GGA-PBE predicts that SrAl₂TiO₆ in P3̄m1, no. 164 has a volume of 11.6 Å³ per atom.
GGA-PBEsol predicts that TaNbO₅ in Pmm2, no. 25 has a volume of 13.8 Å³ per atom.
PBE+U predicts that NaCrSnO₄ in Imma, no. 74 has a volume of 12.8 Å³ per atom.
Experimentally, ZnCu (Pm-3m) has a volume of 12.77 Å³/atom (diffraction). GGA-PBEsol gives ZnCu in P4mm a volume of 12.3 Å³ per atom.
When unstrained Ru (P63/mmc) is measured, the volume is 13.55 Å³/atom (diffraction). MACE-MPA-0 (machine-learned potential) predicts that Ru (-1.2% isotropic strain within the (112̄0) plane) has a volume of 13.6 Å³ per atom.
LDA predicts that ZnCNi₃ in Pm3̄m, no. 221 (+3% isotropic strain within the (001) plane) has a volume of 10.4 Å³ per atom.
rev-vdW-DF2 predicts that GeVCSn in R3m (at 2 GPa) has a volume of 17.4 Å³ per atom.
PET-OMAD-S (machine-learned potential) gives ordered AlAs₀.₅P₀.₅ in P4̄m2, no. 115 a volume of 21.6 Å³ per atom.
PBE+U gives Mn₃Fe₂O₆ in P1, no. 1 a volume of 11.7 Å³ per atom.
LDA predicts that Mg₅ZnO₆ in C2/m, no. 12 has a volume of 9.3 Å³ per atom.
GGA-PBEsol gives Hf₃VO₈ in C2/m, no. 12 a volume of 11.7 Å³ per atom.
GGA-PBEsol predicts that Ca₂SnSb in Amm2, no. 38 (+1.6% isotropic strain within the (010) plane) has a volume of 29.5 Å³ per atom.
In the lab, BaRuO3 (R-3m) shows a volume of 13.78 Å³/atom (diffraction). GGA-PBE gives cubic perovskite BaRuO₃ a volume of 13.3 Å³ per atom.
GGA-PBEsol gives ordered Cd₀.₅Zn₀.₅Se₀.₅Te₀.₅ in P3m1, no. 156 a volume of 27.9 Å³ per atom.
Experiment gives LuTe (Fm-3m) a volume of 26.48 Å³/atom (diffraction). GGA-PBEsol predicts that rock-salt LuTe has a volume of 26.4 Å³ per atom.
GGA-PBE predicts that Si₆GeC₅ in P31m, no. 157 (-2% isotropic strain within the (0001) plane) has a volume of 11.6 Å³ per atom.